Within DFT (r2SCAN), cubic ScCu [Pm-3m, #221] (at the lattice parameters of ScAg) is found to have a compression modulus of 46 GPa. Within DFT-PBEsol, orthorhombic Pt2GeSn [Fdd2, #43] is found to have a compression modulus of 153 GPa. cubic NpSe [Pm-3m, #221] was studied in MACE-MPA-0 (machine-learned potential), where its compression modulus equals 89 GPa. When NpSe (Fm-3m) is measured, the bulk modulus is 60 GPa. Within DFT (r2SCAN), rhombohedral MoPd4 [R-3m, #166] is found to have a compression modulus of 202 GPa.